DFT results

formula; symmetry; system; functional; remark; result; measured
GeIr; F-43m; -; HSE06; -; "longitudinal sound velocity v_l (polycrystalline) 3.819 km s⁻¹; shear sound speed (polycrystalline) 1.090 km s⁻¹; Θ_D (elastic) 135.2 K"; GeIr (orthorhombic MnP-type, Pnma): Debye temperature = 158 K (ceramic, calorimetric, low-temperature specific heat fit below 6 K)
Cu7Sn; Fm-3m; -; r2SCAN; -; bulk modulus 143 GPa; -
Ge; P43212; +1% biaxial strain in the (001) plane, other dimensions held; MS0; -; calculated energy gap 0.57 eV; -
C4H3BrN2; P21/c; -; rVV10; -; ΔE_f -0.01 eV atom⁻¹; -
LiVSe2; R3m; +0.75% biaxial strain in the (0001) plane; LDA; -; volume per atom 16.1 Å³ per atom; -
RuP4; C2221; -; HSE06; -; ΔE_f -0.58 eV atom⁻¹; -
O; P42/mnm; at 4 GPa; HSE06+D3; -; volume per atom 13.6 Å³ per atom; -
Ca2OF2; P-3m1; -; HSE06+BSE; -; "lowest direct exciton binding energy 0.967 eV; E_opt (first bright exciton) 5.663 eV; refractive index at 589 nm including excitonic effects 1.757"; -
O8S2Zr; C2/m; -; HSE06; -; calculated energy gap 5.17 eV; -
BiLu4S4Sb; P4/mmm; -; PBEsol; -; "crystal density 7.792 g cm⁻³; mean nearest-neighbor separation 2.786 angstrom; unit-cell parameter a 4.356 angstrom; cell length c 13.02 angstrom; average nearest-neighbor distance at the 4-coordinate Lu site 2.585 angstrom"; -
Fe4CoSe8; C2/m; -; PET-OMat-S (machine-learned potential); -; bulk modulus 66 GPa; -
CdMnSi; P4/nmm; -; PBEsol; -; ΔE_f -0.05 eV atom⁻¹; -
C6N6O3; P21; -; rVV10; doubtful; hole eff. mass (directional harmonic avg.) 5.382 mₑ; -
Mn2V6Zr; C2/m; -; PBEsol; -; "DOS within ~0.2 eV of E_F 1.109 states/eV per atom; G_VRH 43.25 GPa; aggregate Young's modulus Y (VRH) 120.8 GPa; polycrystalline Poisson's ratio ν (Hill average) 0.397; longitudinal sound velocity v_l (polycrystalline) 5.965 km s⁻¹; shear sound speed (polycrystalline) 2.467 km s⁻¹"; -
AgSi2Ti; P4/nmm; -; r2SCAN; -; bulk modulus 128 GPa; -
Al4GeSb2Se; I-42m; on the lattice of Ga4GeSb2Se; TPSS; -; calculated energy gap 0.86 eV; -